According to r2SCAN, Hf5BN4 [I4/m] has a formation enthalpy of -1.7 eV per atom.
When CsH (Fm-3m) is measured, the formation enthalpy is -54.19 kJ/mol (powder, 298.15 K, National Bureau of Standards evaluation of thermochemical measurements). At the r2SCAN level, B1 cesium hydride shows a formation enthalpy of -0.3 eV per atom.
At the r2SCAN level, PbHg2O4 [C2/m] shows an average volume per atom of 16 Å3/atom.
According to r2SCAN, Ag2MnSiSe4 [Pmn21] has a maximum local moment m_max of 4.29 Bohr magnetons, a μ_0M of 0.00 T and an energy gain of the FM state over the most stable alternative spin configuration of -5 meV per magnetic atom.